Computed values

Compound, Space group, System, Theory, Remark, Result, measured
ordered In0.5Al0.5P0.25Sb0.75, No. 35, -, r2SCAN, -, vt (polycrystal) 2.494 km s⁻¹; Debye temperature from elastic constants 267.0 K, -
Al2PtRu, No. 123, "substitutional Pd impurity at the Pt site, site fraction 1/8", r2SCAN+rVV10, -, electronic density of states near the Fermi level (within about 0.4 eV) 0.169 states/eV per atom, -
Au2Nb5Zr, No. 115, -, r2SCAN, -, D_calc 10.82 g/cm^3; mean NN distance 2.697 Å; a-axis length 5.251 Å; c-axis length 5.288 Å; mean bond length at the Nb site for 14-fold coordination 3.058 Å; mean bond length at the Zr site for 14-fold coordination 3.068 Å, -
YH2Cl, No. 191, "(11-20) slab, 15.2 Å thick film", r2SCAN, -, "computed direct gap Eg,dir 1.395 eV", -
Pb4Sn3S7, Imm2, "neutral Pb vacancy (site 3 of 4), 28-atom cell, from the pure elements", mBEEF, doubtful: it includes the strain energy of another functional's geometry, formation enthalpy 0.98 eV, -
Heusler MnCo2Si, Fm-3m, "Nb substituting for Si, 1 in 8", rVV10, doubtful: it includes the strain energy of another functional's geometry, energy of substitution 1.69 eV, -
In3Zn8La3, No. 12, "substitutional Cd impurity at the In site (8-fold site), site fraction 1/6", r2SCAN+SOC, -, electronic density of states near the Fermi level (within about 0.4 eV) 0.485 states/eV per atom, -
CaPS3, No. 14, "substitutional Sb impurity at the S site (site 2 of 3), site fraction 1/24", MS2, -, net μ_spin per cell 1 μB, -
ordered Sn0.1Si0.9, No. 82, "neutral Si-on-Sn antisite, supercell size: 40 atoms, chemical potential limit: Sn-rich", HSE06, doubtful: it includes the strain energy of another functional's geometry, formation enthalpy -0.30 eV, -
AlCoLa2O6, No. 148, "(11-20) slab, 5.4 Å thick film", HISS, -, computed bandgap 3.60 eV, -
MnRb3H5, No. 140, "neutral Mn vacancy, 36-atom cell, chemical potentials of the pure elements", LDA, not the ground state; doubtful: it includes the strain energy of another functional's geometry, formation enthalpy -0.64 eV, -
lithium thioantimonate(III) (Li3SbS3), No. 148, "substitutional Mg impurity at the Sb site, site fraction 1/4", PBEsol, "doubtful: the moment doesn't fit the electron count, so bands are partly filled on this k-mesh", net μ_spin per cell 0.869 μB; highest spin magnetic moment among all atomic sites 0.124 μB, -
SrCa3Zn, Cm, "(010) surface, 6.2 Å film", AM05, -, work function 1.38 eV, -
ordered Cd0.5Zn0.5S, No. 119, -, HSE06, -, computed widest DOS gap near the Fermi level EF 2.515 eV; computed ε(lowest unoccupied) − ε(highest occupied) 2.515 eV, -
ordered In0.5Al0.5As0.5Sb0.5, No. 59, "(100) slab, 12.5 Å thick film", HSE06, -, computed bandgap 0.00 eV, -
Mg2CaAsSb, No. 156, "(11-20) slab, 9.0 Å thick film", PBEsol, -, electron affinity χ 3.27 eV, -
Y2Lu2As2SbBi, No. 10, -, r2SCAN, -, mean bond length at the Lu site for 6-fold coordination 2.991 Å; mean bond length at the Y site for 6-fold coordination 2.991 Å, -
Y4O, No. 221, -, HSE06, -, electronic density of states near the Fermi level (within about 0.4 eV) 1.049 states/eV per atom, -
Sb4Te3, No. 166, "substitutional Br impurity at the Te site (3-fold site), site fraction 1/12", rSCAN, doubtful: it includes the strain energy of another functional's geometry, energy of substitution -0.02 eV, -
Zn2Cu4Y, No. 139, "(101) slab, 7.8 Å thick film", r2SCAN+SOC, -, work function 4.59 eV, -
Ga4As3Bi, P-43m, -, GFN1-xTB (tight binding), -, V/N 27.3 Å³/atom, -
Au2Pd6Nb, No. 71, -, PET-OMAD-S (machine-learned potential), -, "polycrystalline shear modulus in the Voigt-Reuss-Hill approximation 69.78 GPa; modulus of elasticity (Hill average) 186.4 GPa; highest Gamma-point phonon wavenumber of the calculated cell 210.1 cm⁻¹; formation energy referenced to the I4/mmm phases of NbPd8 and NbAu8 -78.18 meV/atom; Poisson's ratio (Voigt–Reuss–Hill average) 0.336; speed of sound (longitudinal, polycrystalline) 4.550 km s⁻¹", -
Pt3Fe2Mo, No. 123, -, r2SCAN, -, net magnetic moment μ 1.19 μB/atom, -
FeOCl-type zirconium chloronitride, -, -, HSE06+D3(BJ), -, "computed direct gap Eg,dir 2.915 eV", "ZrNCl (R-3m): smallest direct gap 3.4 eV (at an unstated temperature, by optical absorption)"